First-principles data

Compound, Symmetry, System, Theory, Remark, Result, experiment
Fe64PdSi63, "Pm-3m, no. 221", -, r2SCAN, -, E_f -0.26 eV per atom, -
CdAsP, I212121, -, r2SCAN, -, B_0 48 GPa, -
Ba3Cr2O8, "R-3m, no. 166", -, r²SCAN+rVV10, -, volume 15.4 Å³ per atom, volume 15.74 Å³/atom (diffraction)
BaGa2SiS6, "P1, no. 1", -, G0W0 with spin-orbit coupling, -, theoretical VBM–CBM gap 4.33 eV, "BaGa2SiS6 (trigonal, R3): band gap 3.75 eV"
TaZn3, "Pm-3m, no. 221", (311)-oriented surface, r2SCAN, -, γ_surf 2.25 J/m^2, -
Ba3Pt8Tl, R3m, -, r2SCAN, -, theoretical VBM–CBM gap 0.00 eV, -
Ba2Sc2O5, "Pbam, no. 55", O_{i}, r2SCAN, may include the filling of a band, binding energy E_b of one inserted O atom -0.12 eV, -
Nb5Se4, "I4/m, no. 87", -, r2SCAN, -, volume 18.9 Å³ per atom, -
SrZnGe2, "P2_1/m, no. 11", -, r²SCAN+rVV10, -, modulus of rigidity 39 GPa; Young modulus 96 GPa, -
Cd5SeS4, I-4m2, (101) surface, r²SCAN+rVV10, -, γ_surf 0.63 J/m^2, -
Ru5Ir, "P-62m, no. 189", (11-22)-oriented surface, r2SCAN, -, γ_surf 3.31 J/m^2, -
Zr5Zn39, C2/m, -, r2SCAN, -, B_0 105 GPa, -
Mg8Cd15ZnS24, P1, -, r²SCANh, -, E_f -1.13 eV per atom, -
MoRu2, "Cmcm, no. 63", (311)-oriented surface, r2SCAN, -, work function φ 4.72 eV, -
NaLuO2, R-3m, (10-17) surface, r²SCAN+rVV10, -, γ_surf 1.14 J/m^2, -
Cu23SnO24, "P-1, no. 2", -, r²SCAN+U, -, volume 10.5 Å³ per atom, -
BaAl2O(BO3)2, "R32, no. 155", -, "the study of doping limits (r²SCAN, against HSE06's band edges)", -, n-type doping limit (E_CBM − E_F) 0.72 eV; p-type Fermi-level pinning energy above the valence-band maximum 1.85 eV; lesser of the p-type doping limit above E_V and the n-type doping limit below E_C 0.72 eV, -
calcite-type AlBO3, "R-3c, no. 167", -, "HSE06 with spin-orbit coupling where it matters, over all directions", -, conduction-band effective mass 0.95 m_e, -
La4Ti3O12, "R-3, no. 148", -, r²SCAN+rVV10, -, E_f -3.72 eV per atom, -
Sr3Zn2Sb4, C2/m, -, HSE06, -, theoretical VBM–CBM gap 0.00 eV, -
Sr2Ga6O11, Pnnm, (001) surface, r2SCAN, may be polar, γ_surf 1.44 J/m^2, -
La4Ga6O15, "Ima2, no. 46", neutral V_{Ga}, r2SCAN, -, vacancy-induced change in total magnetic moment 1 Bohr magnetons, -
ZnHfN2, "P3m1, no. 156", -, a fit to the RPA's screening (on r²SCAN's bands), -, range-separation parameter 1.45 Å⁻¹, -
Ni8As, I4/mmm, -, r2SCAN, -, modulus of rigidity 85 GPa; Young modulus 223 GPa, -